Computed values

LDA predicts that CrS2 (Fmm2) has a volume per atom of 15 Å³ per atom. r2SCAN gives TaVO5 (Pmc21) a volume per atom of 15 Å³ per atom. In the lab, TaVO5 (Pnma) shows a volume of 16.19 Å³/atom (diffraction).